orthorhombic lithium nickel phosphate (Pnma) by r2SCAN+U, Reuss's bound at 300 K -> Reuss bulk modulus at 300 K by r2SCAN+U 102.9 GPa; vs expt.: bulk modulus 94 GPa (powder, synchrotron XRD in a diamond anvil cell to 39.7 GPa)
monoclinic Li2VF5 (C2/c) by r2SCAN+U, Reuss's bound at 300 K -> Reuss bulk modulus at 300 K by r2SCAN+U 50.9 GPa